Calculated properties

## dimagnesium silicate (No. 164), (0001) biaxial strain, ε = +0.5%
PET-OMat-S (machine-learned potential) results
strain energy Es: 0.362 meV/atom
avg. in-plane stress (+ = tension): 1.059 GPa

## La2Rh3Ni (No. 166)
PBEsol+DMFT results
largest paramagnetic-state d-shell local moment at long times: 0.116 μB
maximum instantaneous local moment of a d shell: 1.224 μB
ratio of the quasiparticle effective mass to the band mass: 1.283

## Y2BiO2 (No. 139), under uniaxial strain of +4.5% in the [100] direction
r²SCAN results
density of states N(E) averaged over approximately EF ± 0.2 eV: 0.131 states/eV per atom

## TaIr3Al2 (No. 123)
r²SCAN results
volume per atom: 14.2 Å3/atom

## dicesium pentafluoroaluminate (No. 123)
WC results
me*: 0.61 m_e

## ordered Ga1.5Al0.5PN (No. 6)
GGA-PBEsol results
ΔHf: -0.46 eV/atom

## Ca2InSbO6 (No. 12)
r2SCAN+D3(BJ)-ATM results
remark: doubtful: it includes the strain energy of another functional's geometry
ΔHf: -2.45 eV/atom

## Ta2Cu (I4/mmm)
HSE12s results
density of states N(E) averaged over approximately EF ± 0.2 eV: 0.691 states/eV per atom
average Fermi velocity: 5.219 10⁵ m/s

## chalcopyrite MgSiAs2 (I-42d)
WC results
ΔHf: -0.30 eV/atom

## ordered ZrSe0.5S0.5 (No. 74)
BEEF-vdW results
volume per atom: 20.1 Å3/atom

## VCr3Se3S3 (No. 1)
GW (G₀W₀@r2SCAN) results
remark: not the ground state
calculated bandgap energy: 0.86 eV

## barium triselenide (No. 113), under 1.5 GPa pressure
r²SCAN results
volume strain εV: -4.043 %

## ordered Mg0.2Cd0.6Hg0.2Se (No. 160)
optB88-vdW results
remark: doubtful: it includes the strain energy of another functional's geometry
ΔHf: -0.64 eV/atom

## PtAu2Cu (No. 65)
HSE results
ΔHf: -0.07 eV/atom

## ordered TiPdIn0.5Ga0.5 (No. 187)
HSE results
remark: doubtful: it includes the strain energy of another functional's geometry
ΔHf: -0.62 eV/atom

## MgLu2SiO6 (No. 87)
HSE results
remark: doubtful: it includes the strain energy of another functional's geometry
ΔHf: -3.21 eV/atom

## Ti2VC2 (No. 166)
HSE results
remark: without LO-TO splitting
top zone-centre optical mode: 701 cm-1

## LiC2S2 (C2/m)
HSE results
calculated Eg^dir: 2.114 eV

## PdAlO2 (R-3m)
HSE results
remark: without LO-TO splitting
top zone-centre optical mode: 787 cm-1

## ScZr3 (No. 187), at the lattice parameters of YZr3
LDA (VWN) results
density of states N(E) averaged over approximately EF ± 0.2 eV: 1.219 states/eV per atom
average Fermi velocity: 2.128 10⁵ m/s

## MnOsAl (No. 129), under uniaxial strain of +1% in the [100] direction
r²SCAN results
remark: without LO-TO splitting
top zone-centre optical mode: 392 cm-1

## monoclinic Cu2SiS3 (No. 9), +3.6% shear, axes [010] and [100]
OFR2 results
calculated Eg^dir: 1.279 eV
expt.: unstrained Cu2SiS3 (Cc): band gap 2.56 eV (powder)

## PtSi2 (No. 225)
vdW-DF2 results
density of states N(E) averaged over approximately EF ± 0.2 eV: 0.389 states/eV per atom
average Fermi velocity: 6.746 10⁵ m/s
direction-averaged Drude plasma frequency: 5.482 eV
ρ × λ (directional average): 13.00 10⁻¹⁶ Ω m²

## TiMo3C2P2 (No. 156)
r²SCAN results
volume per atom: 12.6 Å3/atom

## CSi3 (P2/m)
GFN1-xTB (tight binding) results
remark: doubtful: it relaxed to a cell whose proportions differ from the given one's by over 8%
volume per atom: 15.0 Å3/atom

## Sc3AsS2Se4 (Cm), +1.5% uniaxial strain along [010]
r2SCAN+D3(BJ) results
lattice constant a: 18.54 Å
cell length b: 3.800 Å
cell length c: 6.535 Å
calculated density: 4.286 g/cm³
avg. NN distance rNN: 2.541 Å
shortest As–neighbor distance in the first coordination shell: 2.412 Å

## ordered Cd0.25Zn0.75S0.5Te0.5 (No. 6)
LDA results
volume per atom: 23.8 Å3/atom

## Ba2Cu3P (No. 25)
PET-OMat-S (machine-learned potential) results
bulk elastic modulus: 45 GPa

## BaBe2Sb2 (No. 139)
r²SCAN results
volume per atom: 24.6 Å3/atom

## aluminium nitride (No. 160), under uniaxial strain of +1.6% in the [0001] direction
GGA-PBEsol results
strain energy Es: 3.130 meV/atom
uniaxial stress (tension positive): 6.127 GPa

## ordered CsNaSe0.5Te0.5 (No. 99)
r²SCAN results
lattice constant a: 5.152 Å
cell length c: 8.393 Å
calculated density: 3.864 g/cm³
avg. NN distance rNN: 3.274 Å

## TaTiSn2C4 (P3m1)
GGA-PBEsol results
remark: without LO-TO splitting
top zone-centre optical mode: 666 cm-1